DFT results

- ordered Sc0.5Al0.5N (space group P-4m2): GGA-PBE atomic volume 13 Å³ per atom
- rubidium lanthanum sulfide (RbLaS2) (space group R-3m): PET-OMAD-S (machine-learned potential) atomic volume 30 Å³ per atom; vs lab value: volume 30.54 Å³/atom (293 K, diffraction)
- rock-salt ScS (space group Fm-3m): GGA-PBE atomic volume 18 Å³ per atom; vs lab value: volume 17.23 Å³/atom (diffraction)
- hcp Cd (space group P63/mmc), P = 4 GPa: MS2 (remark: doubtful: the cell's symmetry or starting geometry may have kept it from a lower structure) atomic volume 20 Å³ per atom; vs lab value: Cd (P63/mmc) at ambient pressure: volume 21.59 Å³/atom (diffraction)